crystal; space group; case; theory; remark; result; expt.
Al2InN3; No. 164; -; LDA (VWN); -; theoretical lowest direct band-gap energy E_dir 2.965 eV; -
FeGe2; I4/mcm; at 9 GPa; DFT (PBEsol); -; "mean density of states in a window of roughly ±0.2 eV centred on EF 0.496 states/eV per atom; spin polarization near EF -32.59 %; max. atomic spin moment ms 1.058 Bohr magnetons"; FeGe2 (I4/mcm) at ambient pressure: ordered moment 1.2 μB (for Fe)
BaGa2Sn2Sr; No. 99; -; DFT (PBEsol); -; "mean density of states in a window of roughly ±0.2 eV centred on EF 0.674 states/eV per atom; c11 28.37 GPa; c12 34.22 GPa; c13 28.20 GPa; c33 52.56 GPa; c44 11.30 GPa"; -
Ba2CaBi2; P-3m1; -; PET-OMAD-S (machine-learned potential); -; "Hill shear modulus 10.02 GPa; VRH Young's modulus 26.53 GPa; c11 39.60 GPa; c12 23.94 GPa; c13 14.07 GPa; c33 42.90 GPa"; -
CdHgTe5Zn3; No. 44; -; AM05; -; theoretical lowest direct band-gap energy E_dir 0.522 eV; -
MgS5SeSr5; No. 8; -; DFT (r2SCAN); -; "crystal density 3.668 g/cc; average nearest-neighbor distance ⟨dNN⟩ 2.877 Å; lattice parameter along the a axis 7.292 Å; b 12.67 Å; c-axis lattice parameter 7.279 Å; β (conventional cell) 109.2 °"; -
TiRhNiAl; F-43m; -; RPA@r2SCAN; -; formation enthalpy -0.76 eV/atom; -
BNZr3; No. 155; -; SevenNet-0 (machine-learned potential); -; formation enthalpy -0.99 eV/atom; -
B3 zinc oxide; -; -; DFT (PBEsol); doubtful: two programs disagree under PBEsol; average lattice thermal conductivity of the isotopically pure crystal at 300 K 60.66 W/m·K; -
VW; No. 227; -; hybrid DFT (HSE06); -; volume 14.4 Å³ per atom; -
HfMoGe4; C2/m; -; r2SCAN+SOC; -; volume 16.4 Å³ per atom; -
Nb2Ni; I4/mcm; +1.6% biaxial strain in the (100) plane; DFT (r2SCAN); -; "c-axis lattice parameter 4.934 Å; crystal density 8.563 g/cc; average nearest-neighbor distance ⟨dNN⟩ 2.572 Å; minimum first-shell distance around Ni 2.467 Å; largest Ni–ligand distance in the first coordination shell 2.659 Å; lattice strain Δd/d0 of the (100) planes -1.709 %"; -
Sr2ZrMnO6; Fm-3m; -; vdW-DF; not the ground state; theoretical energy band gap 1.36 eV; -
MgTe2Zn; No. 122; -; HISS; -; theoretical energy band gap 3.14 eV; -
CTiZr; No. 189; -; hybrid DFT (HSE06); -; theoretical energy band gap 0.00 eV; -
AuMg3Si2Y3; No. 189; -; DFT (PBEsol); -; volume 21.1 Å³ per atom; -